DFT results

formula	symmetry	experiment	theory	result
Ti2Si2N5	#166	-	r²SCAN+rVV10	net magnetic moment μ 0.00 μ_B/atom
AlNaP2S6	#43	-	DFT-r2SCAN	total (electronic + ionic) dielectric constant 7.0
NbKSe2	#187	-	r²SCAN+rVV10	formation energy -1.19 eV/atom
Al2Li2Te3Se	#5	-	r²SCAN+rVV10	formation energy -0.92 eV/atom
BaH2SI2	Pnma	-	r²SCAN+rVV10	mass density 4.22 g/cc; energy relative to competing phases -9 meV atom⁻¹; cohesive energy 3.29 eV/atom
TlNaCl3	#146	-	DFT-r2SCAN	ion-clamped dielectric constant 3.28
La4Ti3O12	R-3	volume 12.33 Å³/atom (diffraction)	DFT-r2SCAN	atomic volume 12.3 Å³/atom
MoTeSe	#187	-	vdW-DF-cx	theoretical Eg 0.58 eV
NiHoB4	#55	-	DFT-r2SCAN	atomic volume 9.5 Å³/atom
BiBaI	#129	-	rev-vdW-DF2	atomic volume 38.5 Å³/atom
Ga2Tc3Zr	#164	-	DFT-r2SCAN	formation energy -0.23 eV/atom
Y2CaTe3	#164	-	r²SCAN+rVV10	lowest of the three principal plasma energies 1.37 eV; planar-surface αs 55 %; plasmonic figure of merit −ε′/ε″ at 633 nm 0.31; reflectance (633 nm) 26 %; daylight transmittance at a film thickness of 200 nm 6 %; difference in %R between polarizations (λ = 633 nm) 41 points